perovskite bismuth indate (space group Pna2_1), -1.6% uniaxial strain along [010] by PET-OMAD-S (machine-learned potential) -> mean atomic volume 13.9 Å³/atom [experiment: unstrained BiInO3 (Pna21): volume = 13.99 Å³/atom (diffraction)]
TiP-type HfAs, +2% biaxial strain in the (0001) plane by PET-OMat-S (machine-learned potential) -> strain energy 7.623 meV per atom, mean in-plane stress σ∥ (positive = tensile) 3.020 GPa
Cu2GeSSe2 (space group Cmc2_1), +1.12% shear strain between [100] and [010] by r2SCAN0 -> theoretical band-gap energy 1.98 eV
C10H6Br2N2O4 (space group P-1), at 1 GPa by r2SCAN+D3(BJ) -> mean atomic volume 11.3 Å³/atom